{"formula": "trigonal ZrSn2Se6", "sg": "P-3m1", "case": "in the unit cell of ZrPt2Se6", "xc": "r2SCAN+D3(BJ)", "lowest zone-centre optic mode frequency (negative when imaginary) [cm-1]": 36.85}
{"formula": "tetragonal ordered Hf0.75Ti0.25C", "sg": "P4/mmm", "xc": "WC", "formation energy per atom [eV atom⁻¹]": -0.94}
{"formula": "alpha-cristobalite GeO2", "xc": "DFT-LDA", "atomic volume [Å3/atom]": 13.7, "lab value": "GeO2 (P42/mnm): volume = 9.23 Å³/atom (diffraction)"}
{"formula": "BaMg2Ge2", "sg": "I4/mmm", "xc": "DFT (r2SCAN)", "density ρ [g/cm^3]": 4.446, "average nearest-neighbor distance [Å]": 2.881, "length of lattice vector a [Å]": 4.665, "lattice parameter c [Å]": 11.37, "mean Ge-site bond distance (CN = 5) [Å]": 2.756, "lab value": "a = 4.67, c = 11.33 Å (diffraction)"}
{"formula": "BeCd2ZnS4", "sg": "R3m", "case": "+2.4% uniaxial strain along [11-20]", "xc": "DFT (PBEsol)", "calculated energy band gap [eV]": 1.46}
{"formula": "PdAuIn2", "sg": "P4/mmm", "case": "at 10 GPa", "xc": "WC+SOC", "electronic DOS in a window of about ±0.2 eV centered on the Fermi energy [states/eV per atom]": 0.248, "⟨vF⟩ [10⁵ m/s]": 10.87}
{"formula": "Pb4Ge3Sn", "sg": "P3m1", "xc": "MACE-MPA-0 (machine-learned potential)", "remark": "without LO-TO splitting", "highest Γ-point phonon frequency [cm-1]": 193}
{"formula": "orthorhombic HfSi2GeO8", "sg": "Cmm2", "xc": "PET-OMat-S (machine-learned potential)", "Hill shear modulus [GPa]": 137.1, "VRH-averaged elastic modulus E [GPa]": 342.2, "Poisson's ratio from the Hill-averaged bulk and shear moduli": 0.248, "polycrystalline P-wave velocity [km s⁻¹]": 8.077, "polycrystalline transverse sound velocity [km s⁻¹]": 4.675, "ΘD (elastic) [K]": 726.8}
{"formula": "In5GaP5As", "sg": "P3m1", "case": "+2% biaxial strain in the (11-20) plane", "xc": "r2SCAN+SOC", "elastic strain energy [meV per atom]": 8.491, "average in-plane stress (tensile positive) [GPa]": 2.650}
{"formula": "monoclinic ZnInGa3", "sg": "Cm", "xc": "hybrid DFT (HSE06)", "calculated energy band gap [eV]": 0.00}
{"formula": "NaCl-type InTe", "xc": "DFT (PBEsol)", "electronic DOS in a window of about ±0.4 eV centered on the Fermi energy [states/eV per atom]": 0.400}
{"formula": "trigonal ordered Mg0.25Cd0.75S", "sg": "P3m1", "xc": "WC", "atomic volume [Å3/atom]": 24.5}
{"formula": "Mg3HgTe4", "sg": "Pm", "xc": "evGW0@r2SCAN", "calculated lowest direct bandgap [eV]": 2.234}
{"formula": "TiIrCoAl", "sg": "F-43m", "case": "at 4 GPa", "xc": "hybrid DFT (HSE06)", "calculated energy band gap [eV]": 0.00}
{"formula": "SrCaBr4", "sg": "P2/m", "xc": "r2SCAN+D3(BJ)", "calculated energy band gap [eV]": 4.98}
{"formula": "Ti2FeCoAl8", "sg": "I4/mmm", "xc": "DFT (r2SCAN)", "electronic DOS in a window of about ±0.4 eV centered on the Fermi energy [states/eV per atom]": 0.374, "spin polarisation in the vicinity of the Fermi level [%]": 14.65, "Hill shear modulus [GPa]": 68.05, "VRH-averaged elastic modulus E [GPa]": 172.6, "C11 [GPa]": 186.0, "C12 [GPa]": 103.2}